- I2 Li4 Pb1 Se2 in P4/mmm: LAK (remark: doubtful: it includes the strain energy of another functional's geometry) enthalpy of formation -1.17 eV atom⁻¹
- Br1 Cl2 Cs1 Sn1 in P4/mmm, under biaxial strain of +2% in the (001) plane: HSE06@PBE calculated electronic band gap 1.36 eV [observed: unstrained Br1 Cl2 Cs1 Sn1 (alloy, Pm-3m): band gap 2.42 eV (diffuse reflectance)]
- CaCeCo2O6 in R32, at 2 GPa: PET-OMat-S (machine-learned potential) cell volume per atom 10.4 Å3/atom
- C3 Ge2 Pb4 Sn1 in P3m1: GGA-PBE calculated electronic band gap 0.00 eV